Calculated properties

Zr<sub>3</sub>Ge<sub>3</sub>N<sub>8</sub> (C2) by PBEsol → volume 12.6 Å³ per atom
Ti<sub>2</sub>MoVSi<sub>4</sub> (Pmmm) by r2SCAN → volume 14.0 Å³ per atom
orthorhombic BTO, under an applied pressure of 9 GPa by rigid-ion Morse (force field) (remark: doubtful) → volume 12.2 Å³ per atom [experiment: BaTiO3 (Amm2) at ambient pressure: volume = 12.87 Å³/atom (diffraction)]
antimony(III) telluride (Sb<sub>2</sub>Te<sub>3</sub>) (R-3m), biaxially strained by +1% in the (0001) plane by PET-MAD-S 1.6+D3(BJ) (machine-learned potential) → volume 33.2 Å³ per atom [experiment: unstrained Sb2Te3 (R-3m): volume = 31.97 Å³/atom (302 K, diffraction)]
WMoS2Se2 (P-6m2), -1% biaxial strain in the (0001) plane by r2SCAN+D3(BJ)-ATM → volume 19.1 Å³ per atom
Ag<sub>5</sub>In<sub>3</sub>Bi<sub>4</sub> (Pmm2) by PET-OMat-S (machine-learned potential) → volume 25.7 Å³ per atom
neodymium cuprate (Nd<sub>2</sub>CuO<sub>4</sub>) (I4/mmm), -1.5% uniaxial strain parallel to [001] by MACE-MPA-0 (machine-learned potential) → volume 13.8 Å³ per atom [experiment: unstrained Nd2CuO4 (I4/mmm): volume = 13.45 Å³/atom (20 K, diffraction)]
MgCd<sub>2</sub>Zn<sub>3</sub>Se<sub>6</sub> (P31m), +2.4% uniaxial strain parallel to [1-100] by PET-OMAD-S+D3(BJ) (machine-learned potential) → volume 24.2 Å³ per atom